At the DFT (PBEsol) level, the neutral V_As defect in CsSr2AsCl2 (P-6m2) (24-atom cell) (remark: doubtful: the moment doesn't fit the electron count, so bands are partly filled on this k-mesh) shows a net magnetic moment of the simulation cell (spin only) of 0.778 Bohr magnetons and a largest on-site spin moment of 0.030 Bohr magnetons. According to DFT (PBEsol), the neutral Al_Ru defect in RuAl2 (I4/mmm) (27-atom cell, Al-rich) has a defect formation enthalpy ΔHf of 0.6 eV. According to LAK, the C_N defect in wurtzite H4NF (1 in 6) (remark: doubtful) has a theoretical widest DOS gap near the Fermi level EF of 3.048 eV. According to DFT (PBEsol), the MoAlB MAB phase(001) surface (Cmcm) (6.2 Å film) has a D(E) averaged from about 0.2 eV below to about 0.2 eV above EF of 0.695 states/eV per atom. At the DFT (PBEsol) level, the ordered In0.6Al0.4P0.4As0.6(11-20) surface (R3m) (6.2 Å film) shows an EA of 4.8 eV. At the MACE-MPA-0 (machine-learned potential) level, PdSb2 (C2/c) shows a V/N of 26 Å3/atom. When PdSb2 (Pa-3) is measured, the volume is 22.45 Å³/atom (diffraction). At the PBE+rVV10L level, the (010) surface of Pt4GeSi (C2/m) (8.0 Å film) shows a D(E) averaged from about 0.2 eV below to about 0.2 eV above EF of 0.529 states/eV per atom. According to DFT (r2SCAN), the Li_Au defect in AuCu3Sn4 (C2/m) (1 in 4) (remark: doubtful: it includes the strain energy of another functional's geometry) has an energy of substitution of 0.2 eV. At the HSE06@PBE level, the Se_S defect in a sheet of SiS2 (1 in 24) shows a theoretical widest DOS gap near the Fermi level EF of 2.655 eV and a theoretical E_gap (HOMO-LUMO) of 2.655 eV. At the DFT (PBE) level, the Ti_Y defect in NaYF4 (R-3m) (1 in 4) (remark: doubtful) shows an energy of substitution of 3.8 eV. At the DFT-LDA level, an atomically thin sheet of ordered GaSe0.5S0.5 (P3m1) (1 layer) shows a theoretical min. direct gap of 2.386 eV. According to DFT (r2SCAN), Ba2Li2CS (P-6m2) has an a of 4.174 Å and a c-axis lattice parameter of 8.724 Å. According to DFT (PBE), the In_Pd defect in PdNiTe2Se2 (P2/m) (1 in 4) has a D(E) averaged from about 0.4 eV below to about 0.4 eV above EF of 0.516 states/eV per atom. According to DFT (PBE), ZrPtS2Te2 (Pm) has a D(E) averaged from about 0.4 eV below to about 0.4 eV above EF of 0.237 states/eV per atom. According to vdW-DF2, MgNiO2 (C2/m) has a largest on-site spin moment of 1.607 Bohr magnetons. According to DFT (PBE), the LiNiO2(001) surface (I41/amd) (8.3 Å film) has a nearest-neighbor distance averaged over all atoms of 1.934 Å, a height difference between the highest and lowest nuclei in the film of 6.803 Å and a shortest nearest-neighbor distance of 1.889 Å.